{"formula": "rhombohedral double perovskite Ba2BiTaO6", "case": "Sb dopant on a Bi site, 1 in 4", "xc": "HSE06", "remark": "doubtful: it includes the strain energy of another functional's geometry", "substitution energy E_sub [eV]": -0.10}
{"formula": "Ca2SCl2", "sg": "R-3m", "case": "2D sheet, 1 layer", "xc": "MACE-MPA-0+D3(BJ) (machine-learned potential)", "cleavage energy Ecl [J m⁻²]": 0.22}
{"formula": "orthorhombic perovskite strontium hafnium oxide", "sg": "Pnma", "case": "Ti dopant on a Sr site, 1 in 8", "xc": "LDA+U", "total magnetic moment per cell [μB]": 2, "largest atomic spin magnetic moment [μB]": 1.778}
{"formula": "Y6Al2N", "sg": "Fm-3m", "case": "neutral Al vacancy, 36-atom cell, from the pure elements", "xc": "MS-PBEl", "remark": "doubtful: it includes the strain energy of another functional's geometry", "formation energy [eV]": 3.22}
{"formula": "Y3SeS2", "sg": "P-3m1", "case": "La dopant on an Y site (next to 6 S), 1 in 12", "xc": "HSE06", "D(E) averaged from about 0.4 eV below to about 0.4 eV above EF [states/eV per atom]": 0.420}
{"formula": "Ta3MoGa2C2", "sg": "P3m1", "xc": "HSE06", "D(E) averaged from about 0.4 eV below to about 0.4 eV above EF [states/eV per atom]": 0.316}
{"formula": "ordered HfS1.25Se0.25Te0.5", "sg": "Pm", "case": "2D sheet, 1 layer", "xc": "rev-vdW-DF2", "remark": "doubtful", "E_vac − EF [eV]": 5.06}
{"formula": "(10-10)-oriented HfPdIn surface", "sg": "P-62m", "case": "6.6 Å film", "xc": "HSE06", "remark": "doubtful: it includes the strain energy of another functional's geometry", "surface energy [J m⁻²]": 1.83}
{"formula": "wolframite-type magnesium wolframate", "sg": "P2/c", "case": "Ir dopant on a W site, 1 in 8", "xc": "PBEsol", "total magnetic moment per cell [μB]": 3}
{"formula": "(110)-oriented Heusler NbCo2Al surface", "sg": "Fm-3m", "case": "6.3 Å film", "xc": "SOGGA", "magnetization M [Bohr magnetons per atom]": 0.04}
{"formula": "SrMo6Se8", "sg": "R-3", "xc": "HSE06", "D(E) averaged from about 0.4 eV below to about 0.4 eV above EF [states/eV per atom]": 0.318}
{"formula": "Be2H4BNO3F2", "sg": "R3", "xc": "DD-PBE0", "calculated maximum gap around the Fermi energy [eV]": 10.90, "calculated energy gap between occupied and unoccupied states [eV]": 10.90, "observed": "Be2H4BNO3F2 (R32): optical gap 8.12 eV (UV absorption edge)"}
{"formula": "(010)-oriented Pd2Bi surface", "sg": "Cmc2_1", "case": "18.2 Å film", "xc": "PBEsol", "D(E) averaged from about 0.2 eV below to about 0.2 eV above EF [states/eV per atom]": 0.430}
{"formula": "V2Rh3", "sg": "Immm", "xc": "optB88-vdW", "D(E) averaged from about 0.2 eV below to about 0.2 eV above EF [states/eV per atom]": 1.044}
{"formula": "Sr2Ca2Au", "sg": "C2/m", "case": "neutral Au vacancy, 30-atom cell, from the pure elements", "xc": "vdW-DF-C09", "remark": "doubtful: it includes the strain energy of another functional's geometry", "formation energy [eV]": 2.06}
{"formula": "Sn2HfSiO6", "sg": "R3", "case": "2D sheet, 3 layers", "xc": "r2SCAN", "remark": "doubtful", "ionization energy [eV]": 4.78}